Calculated properties

TPSS predicts that CuPt-ordered InGaSb2 in R3m (-2.4% equibiaxial strain in (0001)) has a volume per atom of 32 Å3/atom.
In the lab, PbS (Fm-3m) shows a band gap of 0.41 eV (powder, diffuse reflectance). AM05 gives galena (PbS) in Fm-3m a calculated band gap of 0.4 eV.
PBE+D3(BJ) gives In2Sb2SeTe5 in Cm an average distance from the In site to its 6 nearest neighbors of 3.010 Å.
r²SCAN predicts that a nanosheet of GaBCO has a calculated direct band gap of 1.805 eV.
GGA-PBE gives Ti2ZrMoSi4 in Pm (uniaxially strained by +3.6% along [100]) a volume per atom of 16 Å3/atom.
GGA-PBE predicts that LaTiAl2O6 in R32 (at 7.5 GPa) has a calculated band gap of 0.0 eV.
GGA-PBEsol gives In6AlAs4Sb3 in R3m an E_form of -0.1 eV atom⁻¹.
GGA-PBE gives TaVSe5 in Pm an E_form of -0.3 eV atom⁻¹.
PBE0 predicts that HfGeSi2O8 in I-4m2 (-1% biaxial strain in the (001) plane) has a calculated direct band gap of 4.123 eV.
SevenNet-0 (machine-learned potential) predicts that SrIn4 in I4/mmm has a volume per atom of 30 Å3/atom.
In the lab, unstrained GeO2 (P42/mnm) shows a volume of 9.21 Å³/atom (diffraction). AM05 predicts that ideal beta-cristobalite germania (+2% equibiaxial strain in (110)) has a volume per atom of 22 Å3/atom.
MACE-MPA-0 (machine-learned potential) predicts that Hf3ZrO8 in P1 ((001) plane strained biaxially by +1.5%, remaining dimensions unchanged) has an E(ε) − E(0) of 8.231 meV/atom and a mean biaxial stress (tension positive) of 7.490 GPa.
GGA-PBE predicts that MgCdZn2O4 in Amm2 has a unit-cell parameter a of 3.355 Å, a lattice constant b of 7.994 Å, a c of 8.369 Å, a theoretical density of 4.905 g/cm³, a mean nearest-neighbor separation of 2.015 Å and a shortest center-to-vertex distance in the Cd coordination polyhedron of 2.149 Å.
GGA-PBE gives CoO in R-3m (on the lattice of MnO) a magnetic moment of 0.0 Bohr magnetons per atom.
rVV10 gives zinc-blende SiGe (remark: doubtful: it includes the strain energy of another functional's geometry) an E_form of 0.0 eV atom⁻¹.
GGA-PBEsol predicts that LaYO3 (lanthanum yttrium oxide) in P3m1 (uniaxially strained by -2% along [0001]) (remark: doubtful) has a harmonic average of the effective mass of holes over crystal directions of 3.342 mₑ.